Simulation summary

We ran r²SCAN+rVV10 on GaNbBr8 [#59] and found that its magnetization M is 0.00 Bohr magnetons per atom. We ran DFT-r2SCAN on AuBi2I [#166] (spin-paired calculation) and found that its crystal density is 9.42 g/cm3, its crystal binding energy relative to isolated atoms is 2.48 eV per atom and its DOS at EF is 0.30 per eV per atom. We ran r²SCAN+U on β-MnO2 [P42/mnm] and found that its crystal density is 5.21 g/cm3. Experiment gives it a density of 5.08 g/cm³ (tetragonal, 298 K). When Cu3CoO4 [#51] is calculated with r²SCAN+U, the maximum magnetic moment on an individual atom is 2.55 μB, the magnetisation μ0M is 0.00 T and the ferromagnetic stabilization energy relative to the lowest competing magnetic order is -95.8 meV per magnetic atom. We ran DFT-r2SCAN on CaPb3S4 [#221] and found that its formation energy is -1.10 eV per atom. When MnCN2 [Pnma] is calculated with r²SCAN+rVV10, the formation energy is -0.25 eV per atom. We ran r²SCANh on Hf3TiO8 [#3] and found that its formation energy is -3.68 eV per atom. When NaAlTe2 [#140] is calculated with DFT-PBE, the crystal density is 4.27 g/cm3 and the crystal binding energy relative to isolated atoms is 3.01 eV per atom. We ran DFT-r2SCAN on CrRu [#221] and found that its formation energy is 0.17 eV per atom. We ran DFT-r2SCAN on CaMn2Bi2 [#164] and found that its volume is 28.2 Å^3/atom. When SbSeI [#62] is calculated with DFT-r2SCAN, the volume is 36.0 Å^3/atom. Experimentally, it has a volume of 31.15 Å³/atom (diffraction). When Lu3H2O3F [#105] is calculated with r²SCAN+rVV10, the volume is 11.6 Å^3/atom. When MgZrI4 [#156] is calculated with DFT-HSE06, the calculated direct gap Eg^dir is 1.34 eV. We ran DFT-r2SCAN on FeNiSiP [#11] and found that its formation energy is -0.40 eV per atom. When vacancy-ordered double perovskite Rb2PtBr6 [#225] is calculated with an optimally tuned hybrid (PBE-based, with a spin-orbit correction), the calculated band gap indirectness (E_dir − Eg) from the optimally tuned hybrid is 0.11 eV. When Ba2ZnP2 [#72] is calculated with DFT-PBE, the volume is 28.9 Å^3/atom.